DFT results

Within DFT (PBEsol), ScAsS (#156) is found to have a V/N of 20.1 Å3/atom. Within r²SCAN+rVV10, ordered Ta₁.₅Nb₀.₅N₃ (#193) is found to have a V/N of 12.0 Å3/atom. Within r2SCAN meta-GGA, Ba₃Al₂Ge₄ (barium aluminum germanide) (#12) is found to have a V/N of 28.3 Å3/atom. ScTaC₂ (scandium tantalum carbide) (#166) was studied in r2SCAN meta-GGA, where its V/N equals 11.7 Å3/atom. the Er-Hg-Sn compound ErHgSn (#186) was studied in r2SCAN meta-GGA, where its V/N equals 24.4 Å3/atom. indium monosulfide (#64) was studied in r²SCAN+rVV10, where its V/N equals 22.5 Å3/atom. As measured, InS (Pnnm) has a volume of 23.29 Å³/atom (diffraction). the La-Mn compound LaMn (#221) was studied in r2SCAN meta-GGA, where its V/N equals 27.5 Å3/atom. Sr₄Ta₃VO₁₂ (strontium tantalum vanadium oxide) (#12) was studied in r2SCAN meta-GGA, where its V/N equals 12.9 Å3/atom. Within r2SCAN meta-GGA, the Os-Ga-Al compound OsGaAl₂ (#136) is found to have a V/N of 17.7 Å3/atom. Within r2SCAN meta-GGA, InTaBr₃ (indium tantalum bromide) (#148) is found to have a V/N of 29.8 Å3/atom. RbK4Ba (P-3m1) was studied in revTPSS, where its V/N equals 75.0 Å3/atom. Within HSE06 hybrid DFT, Be₅Si₂N₆ (#5) is found to have a V/N of 7.7 Å3/atom. Ta₂H₃ (tantalum hydride) (#224) was studied in r2SCAN meta-GGA, where its V/N equals 8.8 Å3/atom. Within r²SCAN+rVV10, GaGeSiP (Pmn21) is found to have a V/N of 20.6 Å3/atom. Within r2SCAN meta-GGA, Be2Ge3O8 (P21/c) is found to have a V/N of 8.9 Å3/atom. B3 beryllium sulphide was studied in r2SCAN meta-GGA, where its V/N equals 14.4 Å3/atom. CoBa₂B₆O₁₂ (#148) was studied in r²SCAN+U, where its V/N equals 11.5 Å3/atom. As measured, CoBa2B6O12 (R-3) has a volume of 11.51 Å³/atom (diffraction). Within r²SCAN+D4, BiPo₃Te₂ (#164) is found to have a V/N of 35.0 Å3/atom. Ca₄MgAl₁₀C₁₀ (calcium magnesium aluminum carbide) (#160) was studied in r2SCAN meta-GGA, where its V/N equals 12.8 Å3/atom. Within r²SCAN+rVV10, BeHfTe (beryllium hafnium telluride) (#63) is found to have a V/N of 20.0 Å3/atom. Within DFT (PBEsol), CuBeSe₂ (copper beryllium selenide) (#122) is found to have a V/N of 18.2 Å3/atom. Within r2SCAN meta-GGA, InAl3Te6 (Pm) is found to have a V/N of 33.9 Å3/atom. Er₂Mo₂O₇ (erbium molybdenum oxide) (#4) was studied in r²SCAN+U, where its V/N equals 12.3 Å3/atom. ZnAg₂SiTe₄ (#82) was studied in r2SCAN meta-GGA, where its V/N equals 29.9 Å3/atom. W₇O₂₆P₂ (#150) was studied in r²SCAN+U, where its V/N equals 15.1 Å3/atom. Within r²SCAN+rVV10, the K-Mn-Bi compound KMn₂Bi₂ (#139) is found to have a V/N of 28.6 Å3/atom. HfB₂O₅ (#1) was studied in r2SCAN meta-GGA, where its V/N equals 9.2 Å3/atom. Within r2SCAN meta-GGA, the Fe-Ni-Zn compound FeNi₆Zn (#225) is found to have a V/N of 10.9 Å3/atom. Ti₂Al₃SbSiO₁₃ (#143) was studied in r2SCAN meta-GGA, where its V/N equals 11.3 Å3/atom. β-magnesium molybdate was studied in r2SCAN meta-GGA, where its V/N equals 13.4 Å3/atom. In the lab, it shows a volume of 13.23 Å³/atom (293 K, diffraction). Within r²SCAN+rVV10, thortveitite-type scandium pyrogermanate is found to have a V/N of 12.4 Å3/atom. ScAsS₃ (#148) was studied in vdW-DF-cx, where its V/N equals 20.9 Å3/atom.